Calculated properties

orthorhombic K2Li4SbAs [Pmm2] was studied in MACE-MPA-0 (machine-learned potential), where its volume equals 25.7 Å³/atom. Ba2ZnPAs [P21/m] was studied in GGA-PBEsol, where its volume equals 30.3 Å³/atom. Within MACE-MPA-0 (machine-learned potential), hexagonal CsLiMoO4 [P63] is found to have a volume of 20.4 Å³/atom. Within PET-OMat-S (machine-learned potential), monoclinic RuRhCo2Ni [Cm] is found to have a volume of 12.1 Å³/atom. Within PBEsol+U, Be2Cu4SnGeS8 [C2] is found to have a volume of 17.4 Å³/atom. Within rVV10, Sn2TiS4Se2 [C2/m] is found to have a volume of 23.5 Å³/atom. Within PET-OMAD-S (machine-learned potential), trigonal AuCuSn2 [P-3m1] is found to have a volume of 20.3 Å³/atom. Within PET-OMat-S (machine-learned potential), bcc Li is found to have a volume of 20.2 Å³/atom. In the lab, it shows a volume of 21.63 Å³/atom (293 K, diffraction). Within PET-MAD-S 1.6 (machine-learned potential), cubic Ga3PtAg12 [Im-3m] is found to have a volume of 16.9 Å³/atom. Within GGA-PBEsol, cubic Ti3Si [Pm-3n] is found to have a volume of 15.1 Å³/atom. Within GGA-PBEsol, tetragonal LiCl [P42/mnm] is found to have a volume of 21.0 Å³/atom. In the lab, LiCl (Fm-3m) shows a volume of 17.00 Å³/atom (diffraction). tetragonal ZrTa2Al4 [I4/mmm] was studied in r2SCAN+SOC, where its volume equals 17.4 Å³/atom.